Computed values

Within GGA-PBEsol, Fe3Pt4Ni5 in Pmmm is found to have a volume of 12.3 Å³/atom.
La3LuO6 in Pm, No. 6 was studied in HSE, where its calculated smallest direct gap equals 5.569 eV.
Within GGA-PBE, Rb2ClBr in P4/mmm (+3% biaxial strain in the (001) plane, other dimensions held) is found to have a lowest optical phonon at the zone centre (negative if imaginary) of 27.78 cm⁻¹, a mean electronic relative permittivity of 2.626, a long-wavelength refractive index (mean over directions) of 1.621 and a birefringence (extraordinary less ordinary index) of -0.009.
Within GGA-PBEsol, Li2AgSn in Fm-3m, No. 225 is found to have a formation energy of -0.31 eV/atom.
Ca6As2Cl3Br3 in Pmmm (-4.5% biaxial strain in the (001) plane, other dimensions held) was studied in GGA-PBEsol, where its hole mass (harmonic mean over directions) equals 0.312 m_e, its energy relative to the unstrained cell equals 45.98 meV/atom and its mean in-plane stress, positive in tension equals -6.476 GPa.
L12 Pd3Fe in Pm-3m was studied in GGA-PBE, where its bulk modulus equals 169 GPa. When it is measured, the bulk modulus is 183 GPa (atomically ordered cubic (Cu3Au type), high-pressure powder neutron diffraction).
La2Au4CdGe in R-3m, No. 166 was studied in SevenNet-l3i5 (machine-learned potential) (remark: doubtful: it relaxed to a cell whose proportions differ from the given one's by over 8%), where its formation energy equals -0.66 eV/atom.
Sc4InN5 in Immm (+1.2% uniaxial strain along [001]) was studied in GGA-PBEsol, where its volume equals 11.5 Å³/atom.
Within GGA-PBE, RuCo5 in Amm2 (-1.5% biaxial strain in the (100) plane) is found to have a net magnetic moment of 1.14 μB/atom.
Within LDA+U, SrTi2B2O7 in R32, No. 155 (+3% uniaxial strain along [11-20]) is found to have a net magnetic moment of 0.17 μB/atom.
cinnabar HgTe (+2% biaxial strain in the (0001) plane) was studied in r²SCAN, where its mean electron effective mass equals 0.46 m_e. In the lab, HgTe (F-43m) shows an electron mass of 0.029 m_e (2e+15 carriers per cm³, bulk).
Within GW (G0W0 from PBE), WSeTe in P-3m1, No. 164 is found to have a calculated smallest direct gap of 1.635 eV.
CoAgZn2 in P4/mmm, No. 123 (-0.5% biaxial strain in the (001) plane) was studied in PET-MAD-S 1.6 (machine-learned potential) (remark: without LO-TO splitting), where its highest zone-center phonon frequency equals 244 cm-1.
Within GGA-PBE, TlAu3O2 in P-3m1, No. 164 (remark: without LO-TO splitting) is found to have a highest zone-center phonon frequency of 545 cm-1.
Within SevenNet-l3i5 (machine-learned potential), Sr2ZrNbO6 in P4/mmm, No. 123 (remark: without LO-TO splitting) is found to have a highest zone-center phonon frequency of 735 cm-1.
Within GGA-PBE, PtAgCu3 in R3m, No. 160 (+2.4% biaxial strain in the (11-20) plane) is found to have a strain normal to the (11-20) plane of -1.599 %.
orthorhombic BaF2 was studied in GGA-PBE, where its volume equals 19.1 Å³/atom. Experimentally, BaF2 (Fm-3m) has a volume of 19.86 Å³/atom (diffraction).
Within r²SCAN, double perovskite Ba2MnMoO6 is found to have a net magnetic moment of 0.00 μB/atom.
Within HSE, Zn4S2SeTe in P3m1 is found to have a calculated smallest direct gap of 1.311 eV.
Mg5In in R32, No. 155 was studied in GGA-PBEsol, where its volume equals 22.3 Å³/atom.
Within HSE06@PBE, tetragonal scheelite NaO4I (at 3 GPa) is found to have a calculated smallest direct gap of 3.892 eV.
Al2AsSb in P-4m2 (P222 order) was studied in HSE, where its energy relative to the P-4m2 order equals 0.000 meV/atom.
AlB2P2Sb in P3m1, No. 156 was studied in MACE-MPA-0 (machine-learned potential), where its lowest optical phonon at the zone centre (negative if imaginary) equals 88.81 cm⁻¹.
Within GGA-PBE, FeMnNi in Fmm2, No. 42 (+2% uniaxial strain along [100], other dimensions held) is found to have a net magnetic moment of 0.00 μB/atom.
Within GGA-PBE, WMoS3Se in Cm (+1.5% biaxial strain in the (100) plane) is found to have a mean electron effective mass of 0.55 m_e.
Within GGA-PBE, LiTaO3 in Cmcm (remark: doubtful: it includes the strain energy of another functional's geometry) is found to have an energy relative to the R3c structure of 145.0 meV/atom.
Ba2MnVO6 in Pmm2, No. 25 was studied in GGA-PBEsol, where its net magnetic moment equals 0.35 μB/atom.
Within r²SCAN, In2Al3NAs4 in Cm, No. 8 is found to have a formation energy of -0.48 eV/atom.
Within GGA-PBE, SrAgSeH in P4/nmm is found to have an elastic constant C33 of 49.15 GPa, an elastic constant C44 of 28.57 GPa, a Poisson's ratio (Hill average) of 0.269, a longitudinal speed of sound in a polycrystal of 3.668 km/s, a transverse speed of sound in a polycrystal of 2.062 km/s and an elastic Debye temperature of 250.7 K.
HfSnO4 in P2/c was studied in GGA-PBE, where its mean distance from the Sn site to its 6 nearest neighbours equals 2.093 Å.
Within PBE+U, ilmenite-type MnNiO3 (remark: doubtful) is found to have a mean electron effective mass of 2.60 m_e.
Within PBE+D3(BJ), Sn5CdO6 in Pm, No. 6 is found to have a volume of 17.3 Å³/atom.